Calculated properties

orthorhombic Nb1 W1 (space group Pmm2, No. 25) / r2SCAN / mean atomic volume: 17.2 Å3/atom
PtS (space group P42/mmc) / LDA / computed band gap E<sub>g</sub>: 0.46 eV [lab value: optical gap 0.8 eV (300 K, direct)]
rhombohedral Ba1 F6 Ni1 (space group R-3m, No. 166), +2% uniaxial deformation along [1-100] / SevenNet-0+D3(BJ) (machine-learned potential) / mean atomic volume: 13.9 Å3/atom
trigonal S1 Se2 Te3 Zn6 (space group P3m1, No. 156) / PET-OMAD-S (machine-learned potential) / lowest zone-centre optic mode frequency (negative when imaginary): 26.87 cm⁻¹ / average lattice thermal conductivity at 300 K: 7.077 W/(m·K) / κ<sub>L</sub> perpendicular to c at 300 K: 7.719 W/(m·K) / c-axis component of the lattice thermal conductivity tensor at 300 K: 5.795 W/(m·K) / mean phonon thermal conductivity κ<sub>ph</sub> at 300 K, excluding phonon-isotope scattering: 7.326 W/(m·K)
Heusler TiCu<sub>2</sub>Al / r²SCAN+SOC / mean atomic volume: 13.4 Å3/atom [lab value: volume 13.66 Å³/atom (diffraction)]
tetragonal B2 Ga2 N1 Sr1 (space group I4/mmm, No. 139) / HSE06 / lowest zone-centre optic mode frequency (negative when imaginary): 104.3 cm⁻¹
orthorhombic ordered LaIn<sub>0.5</sub>Ga<sub>1.5</sub>Al<sub>2</sub> (space group Amm2, No. 38) / HSE12s / computed band gap E<sub>g</sub>: 0.00 eV
tetragonal As1 Be2 Ca1 P1 (space group I4mm, No. 107) / PBEsol / enthalpy of formation: -0.63 eV per atom
tetragonal Al2 Cu1 Rh3 (space group P4/mmm, No. 123) / PBEsol (remark: without LO-TO splitting) / ω<sub>max</sub>(Γ): 371 cm⁻¹
tetragonal Ge1 Hf1 O8 Zr2 (space group I-42m, No. 121) / PET-OMAD-S (machine-learned potential) / mean atomic volume: 10.8 Å3/atom
Cd4SnTe5 (space group I4/mmm) / rev-vdW-DF2 (remark: without LO-TO splitting) / ω<sub>max</sub>(Γ): 119 cm⁻¹
orthorhombic Pt1 Si2 (space group Cmce, No. 64) / PBEsol / enthalpy of formation: -0.44 eV per atom